Simulation summary

niningerite (MgS)
functional: PBEsol, at 300 K with vibrations
finite-temperature volume V at room temperature (DFT-PBEsol, vibrations included): 17.71 Å³/atom
experimental value: volume 17.61 Å³/atom (diffraction)

Al9Si (space group P4/m, #83)
functional: PBEsol, at 300 K with vibrations
finite-temperature volume V at room temperature (DFT-PBEsol, vibrations included): 16.28 Å³/atom

ZrTiN2 (space group R-3m, #166)
functional: PBEsol, at 300 K with vibrations
finite-temperature volume V at room temperature (DFT-PBEsol, vibrations included): 10.66 Å³/atom

TbHg (space group Pm-3m, #221)
functional: PBEsol, at 300 K with vibrations
finite-temperature volume V at room temperature (DFT-PBEsol, vibrations included): 25.01 Å³/atom
experimental value: volume 24.88 Å³/atom (diffraction)

NaHoGa4 (space group P-6m2, #187)
functional: PBEsol, at 300 K with vibrations
finite-temperature volume V at room temperature (DFT-PBEsol, vibrations included): 19.44 Å³/atom

Zr5Bi3As (space group P63/mcm)
functional: PBEsol, at 300 K with vibrations
finite-temperature volume V at room temperature (DFT-PBEsol, vibrations included): 22.04 Å³/atom

tetragonal LaC2
functional: PBEsol, at 300 K with vibrations
finite-temperature volume V at room temperature (DFT-PBEsol, vibrations included): 16.66 Å³/atom
experimental value: volume 16.95 Å³/atom (diffraction)

elpasolite Cs2KVF6
functional: PBEsol, at 300 K with vibrations
finite-temperature volume V at room temperature (DFT-PBEsol, vibrations included): 18.73 Å³/atom
experimental value: volume 18.51 Å³/atom (diffraction)

YB2C2 (space group Pbcn, #60)
functional: PBEsol, at 300 K with vibrations
finite-temperature volume V at room temperature (DFT-PBEsol, vibrations included): 10.98 Å³/atom

YbTiN2 (space group R-3m, #166)
functional: PBEsol, at 300 K with vibrations
finite-temperature volume V at room temperature (DFT-PBEsol, vibrations included): 11.15 Å³/atom

YScAu (space group Pnma, #62)
functional: PBEsol, at 300 K with vibrations
finite-temperature volume V at room temperature (DFT-PBEsol, vibrations included): 23.24 Å³/atom

β′-AgZn
functional: PBEsol, at 300 K with vibrations
finite-temperature volume V at room temperature (DFT-PBEsol, vibrations included): 15.46 Å³/atom
experimental value: volume 15.72 Å³/atom (diffraction)

SrPtP (space group P63/mmc)
functional: PBEsol, at 300 K with vibrations
finite-temperature volume V at room temperature (DFT-PBEsol, vibrations included): 21.70 Å³/atom

CuZn3 (space group Cmcm)
functional: PBEsol, at 300 K with vibrations
finite-temperature volume V at room temperature (DFT-PBEsol, vibrations included): 13.26 Å³/atom

TaW3N (space group P4/nmm, #129)
functional: PBEsol, at 300 K with vibrations
finite-temperature volume V at room temperature (DFT-PBEsol, vibrations included): 13.71 Å³/atom

LiSrBi (space group P4/nmm, #129)
functional: PBEsol, at 300 K with vibrations
finite-temperature volume V at room temperature (DFT-PBEsol, vibrations included): 29.06 Å³/atom